When ordered In₀.₃₇₅Ga₀.₅Al₀.₁₂₅As (Pm, #6) (+1% biaxial strain in the (010) plane) is calculated with PET-OMat-S (machine-learned potential), the cell volume per atom is 26.3 Å³/atom.
When ZrTe₅ (Cmcm, #63) is calculated with r2SCAN+D3(BJ), the cell volume per atom is 33.7 Å³/atom.
We ran r2SCAN+D3(BJ) on C₈H₁₀Se₄ (P2₁, #4) and found that its cell volume per atom is 12.4 Å³/atom.
We ran HSE06 on Bi₃Pd₈Sr₄Sb (Fmm2, #42) (+3% biaxial strain in the (010) plane) and found that its cell volume per atom is 25.5 Å³/atom.
When BaLi2Al (Cmcm) is calculated with MACE-MPA-0 (machine-learned potential), the cell volume per atom is 28.4 Å³/atom.
When C₄H₄FN₃O (P2₁/c, #14) is calculated with rVV10, the cell volume per atom is 9.3 Å³/atom. Measurements on it find a volume of 9.46 Å³/atom (150 K, diffraction).
We ran PBEsol on In₂Ga₂B₂AsSb₅ (Pmm2, #25) and found that its cell volume per atom is 25.4 Å³/atom.
When InN is calculated with PBEsol, the cell volume per atom is 15.5 Å³/atom. In the lab, InN (P63mc) shows a volume of 15.39 Å³/atom (diffraction).
We ran r2SCAN+rVV10 on ScGaAlN3 (P3m1) and found that its cell volume per atom is 9.7 Å³/atom.
We ran r2SCAN on Pb₂Ir (Fm3̄m, #225) and found that its cell volume per atom is 24.4 Å³/atom.
When SC16 GaAs is calculated with r2SCAN, the cell volume per atom is 21.1 Å³/atom. When GaAs (F-43m) is measured, the volume is 22.59 Å³/atom (diffraction).
When CdSnSeTe (Amm2) is calculated with LDA, the cell volume per atom is 26.3 Å³/atom.
We ran Stillinger-Weber (force field) on ordered HgS₀.₇₅Te₀.₁₂₅Se₀.₁₂₅ (Pm, #6) and found that its cell volume per atom is 26.4 Å³/atom.
We ran vdW-DF-C09 on ordered Mg₀.₆Hg₀.₄Se₀.₄Te₀.₆ (Imm2, #44) and found that its cell volume per atom is 31.1 Å³/atom.
We ran r2SCAN on Pd₃Rh₂ (R3̄m, #166) (+0.8% uniaxial strain along [1-100]) and found that its cell volume per atom is 14.5 Å³/atom.
We ran PET-OMat-S (machine-learned potential) on Ga₆Mo (Fm3̄m, #225) and found that its cell volume per atom is 17.2 Å³/atom.
When HgIrSe₄ (P2/m, #10) is calculated with PBEsol, the cell volume per atom is 21.9 Å³/atom.
When CdGeS₂ (P4/mmm, #123) is calculated with PBEsol, the cell volume per atom is 19.4 Å³/atom.
When ordered Cd₀.₆₂₅Hg₀.₃₇₅Se₀.₇₅Te₀.₂₅ (R3m, #160) (+0.75% uniaxial strain along [1-100]) is calculated with r2SCAN, the cell volume per atom is 30.7 Å³/atom.
We ran LDA on CO₂ (Cmce, #64) and found that its cell volume per atom is 11.4 Å³/atom. In experiments on CO2 (Pa-3), the volume is 14.82 Å³/atom (150 K, diffraction).
We ran PET-MAD-S 1.6 (machine-learned potential) on ordered Cs₀.₅K₀.₅AlPb (P4mm, #99) and found that its cell volume per atom is 34.5 Å³/atom.
We ran r2SCAN on YTeF (P6₃/mmc, #194) and found that its cell volume per atom is 24.5 Å³/atom.
When SnWSr₄O₈ (P4/mmm, #123) (+3% uniaxial strain along [100]) is calculated with PBEsol, the cell volume per atom is 14.6 Å³/atom.
When VSi (P213) is calculated with OFR2, the cell volume per atom is 13.0 Å³/atom.